DFT results

Experimentally, GeO2 (P42/mnm) has a band gap of 4.68 eV (rutile, 10 K, optical absorption).
Q: What does DFT-HSE06 give for tetragonal germania?
A: The computed widest gap near the Fermi level is 3.577 eV and the computed gap between filled and empty levels is 3.577 eV.

Task: estimate the DFT-HSE06 result for HCdOCl in P6₃mc.
Answer: computed widest gap near the Fermi level 4.039 eV and computed gap between filled and empty levels 4.039 eV